DFT results

## rock-salt CrN (Fm3̄m, cubic)
vdW-DF2 results
bulk modulus: 217 GPa
observed: bulk modulus = 257 GPa (powder, 300 K, synchrotron X-ray diffraction in a large-volume press)

## Be₄Si₂O₇(OH)₂ (Cmc2₁, orthorhombic)
PBE+D3 results
bulk modulus: 70 GPa
observed: bulk modulus = 72 GPa (bertrandite, high-pressure X-ray diffraction)

## K₂SO₄ (Pnma, orthorhombic)
DFT-LDA results
bulk modulus: 42 GPa

## diamond (C)
rVV10 results
bulk modulus: 426 GPa
observed: bulk modulus = 444 GPa (diamond, 295 K)

## GdFeO3-type YTiO₃
LAK results
bulk modulus: 187 GPa
observed: bulk modulus = 163 GPa (GdFeO3-type perovskite, isothermal, from high-pressure compression)

## chalcopyrite CuGaS2 (I-42d)
r²SCAN+D4, under hydrostatic pressure results
bulk modulus: 89 GPa
observed: bulk modulus = 97 GPa

## elpasolite Cs₂AgBiBr₆
HSE06+D3 results
bulk modulus: 26 GPa
observed: bulk modulus = 27.3 GPa

## Mn7SiO12 (I41/acd)
HSE06 hybrid DFT results
bulk modulus: 191 GPa

## orthorhombic BeSiN₂
BLYP results
bulk modulus: 211 GPa

## hcp Y (P6₃/mmc, hexagonal)
PBE+D3 results
bulk modulus: 42 GPa
observed: bulk modulus = 41.2 GPa (hexagonal)

## rutile NiF₂ (P4₂/mnm, tetragonal)
r²SCAN+rVV10 results
bulk modulus: 129 GPa
observed: bulk modulus = 120.7 GPa (adiabatic)

## BaMgF₄ (Cmc2₁, orthorhombic)
rev-vdW-DF2 results
bulk modulus: 59 GPa
observed: bulk modulus = 60.65 GPa (orthorhombic, 293 K, adiabatic, Hill average of measured single-crystal constants, ultrasonic pulse)